{"compound": "Pb2HfTiO6", "space_group": "Pmm2", "method": "DFT-r2SCAN", "calculated band-gap energy [eV]": 2.71}
{"compound": "NaCl", "system": "-3% uniaxial strain along [111]", "method": "DFT-PBEsol", "V/N [Å³/atom]": 21.6, "expt.": "unstrained NaCl (Fm-3m): volume 22.43 Å³/atom (diffraction)"}
{"compound": "tetragonal ZrAl3", "system": "at 4 GPa", "method": "DFT-PBE", "electronic DOS in a window of about ±0.2 eV centered on the Fermi energy [states/eV per atom]": 0.261}
{"compound": "cubic YGa3", "space_group": "Pm-3m", "system": "on the lattice of ScGa3", "method": "DFT-PBEsol", "remark": "doubtful", "mean carrier speed at the Fermi energy [10⁵ m/s]": 7.060}
{"compound": "rhombohedral LiFeC2O6", "space_group": "R32", "system": "-0.75% uniaxial strain along [0001]", "method": "PET-OMat-S (machine-learned potential)", "V/N [Å³/atom]": 10.0}
{"compound": "tetragonal Ca4SbBiO", "space_group": "I4mm", "method": "DFT-PBE", "hole effective mass (harmonic mean over directions) [m_e]": 0.225, "arithmetic mean of the Voigt and Reuss shear moduli [GPa]": 29.39, "Young's modulus E in the Hill approximation [GPa]": 71.68, "single-crystal elastic constant C11 [GPa]": 94.10, "single-crystal elastic constant C12 [GPa]": 24.87}
{"compound": "orthorhombic FeS2", "system": "+2% biaxial strain in the (001) plane", "method": "DFT-HSE06", "calculated band-gap energy [eV]": 1.90}
{"compound": "Ge2SeTe", "space_group": "P4/mmm", "system": "at 0.5 GPa", "method": "PET-MAD-S 1.6 (machine-learned potential)", "V/N [Å³/atom]": 24.4}
{"compound": "CoCdO3", "space_group": "R-3", "method": "DFT-PBE", "remark": "doubtful: differences from other cells or methods may come from unequal k-meshes, smearings or other settings", "spin polarization around the Fermi energy [%]": -80.89}
{"compound": "monoclinic SnSiO4", "space_group": "P2", "system": "+1.2% biaxial strain in the (100) plane", "method": "DFT-PBEsol", "first-shell Si bond distance (max.) [Å]": 1.653, "ε_zz (z normal to the (100) plane) [%]": -0.815}
{"compound": "orthorhombic Sn2NF4Cl", "space_group": "Pmmm", "method": "DFT (LDA)", "V/N [Å³/atom]": 19.6}
{"compound": "trigonal Pb3SSe2", "space_group": "P-3m1", "method": "MACE-MPA-0 (machine-learned potential)", "arithmetic mean of the Voigt and Reuss shear moduli [GPa]": 22.42, "Young's modulus E in the Hill approximation [GPa]": 57.72, "single-crystal elastic constant C11 [GPa]": 73.37, "single-crystal elastic constant C12 [GPa]": 26.48, "single-crystal elastic constant C13 [GPa]": 35.68, "single-crystal elastic constant C33 [GPa]": 64.81}
{"compound": "Sb2Te3", "system": "two-dimensional crystal, +1.5% biaxial strain in its plane", "method": "MACE-MPA-0+D3(BJ) (machine-learned potential)", "elastic strain energy [meV per atom]": 2.822, "average in-plane stress (tensile positive) [N/m]": 0.934}
{"compound": "Cr", "space_group": "Im-3m", "system": "at 3 GPa", "method": "DFT-PBEsol", "electronic DOS in a window of about ±0.2 eV centered on the Fermi energy [states/eV per atom]": 0.681, "mean carrier speed at the Fermi energy [10⁵ m/s]": 5.438, "direction-averaged Drude plasma frequency [eV]": 7.372, "bulk resistivity × MFP, directional mean [10⁻¹⁶ Ω m²]": 5.700}
{"compound": "rhombohedral WMoS4", "space_group": "R3m", "system": "+1.2% biaxial strain in the (0001) plane", "method": "DFT (LDA)", "electron effective mass [m_e]": 0.64}
{"compound": "trigonal Zr2S3Se", "space_group": "P3m1", "method": "DFT (LDA)", "hole effective mass (harmonic mean over directions) [m_e]": 0.290}